Simulation summary

Within PBE, Eu<sub>2</sub>MgPd<sub>2</sub> [Immm] is found to have a volume of 24.3 Å³/atom.
V<sub>2</sub>O(BO<sub>3</sub>) [Pnma] was studied in r2SCAN, where its formation energy equals -2.57 eV/atom.
Within r2SCAN, Ti<sub>3</sub>Pd<sub>3</sub>SiP<sub>2</sub> [P-62m] is found to have a shear modulus of 87 GPa and a Young's modulus of 225 GPa.
Within r2SCAN, LiAlC [F-43m] is found to have a density of 2.61 g/cm³, an energy above competing phases of 29 meV/atom and a cohesive energy of 4.46 eV/atom.
KVWBr<sub>6</sub> [P3] was studied in r2SCAN+U+rVV10, where its magnetic moment equals 0.00 μB/atom.
Within r2SCAN+U, InCrF<sub>3</sub> [P4/mmm] is found to have a formation energy of -2.28 eV/atom.
Ba2BiTe [P63/mmc] was studied in HSE06, where its calculated band gap equals 1.07 eV.
HfGe [Fm-3m] was studied in PBE, where its density equals 10.37 g/cm³, its energy above competing phases equals 53 meV/atom, its cohesive energy equals 5.66 eV/atom and its states at Fermi level equals 0.26 per eV per atom.
W<sub>2</sub>Os<sub>5</sub>SiB<sub>2</sub> [P4/mbm] was studied in PBE, where its density equals 18.00 g/cm³, its energy above competing phases equals -3 meV/atom, its cohesive energy equals 7.81 eV/atom and its states at Fermi level equals 0.43 per eV per atom.
When RbOH (orthorhombic) is measured, the density is 3.2 g/cm³ (298 K). RbOH [I4/m] was studied in r2SCAN, where its density equals 3.82 g/cm³, its energy above competing phases equals 28 meV/atom and its cohesive energy equals 3.36 eV/atom.
Within HSE06, PX-phase PbTiO<sub>3</sub> is found to have a calculated least direct gap of 3.51 eV.
Measurements on FeAl (Pm-3m) find an ordered moment of 0 μB (for Fe). Within r2SCAN, FeAl [P6/mmm] is found to have a largest atomic moment of 2.25 μB, a magnetisation of 0.00 T, a size of the spin polarisation at Fermi level of 0.0 % and a lead of parallel spins over the best other order of -43 meV per magnetic atom.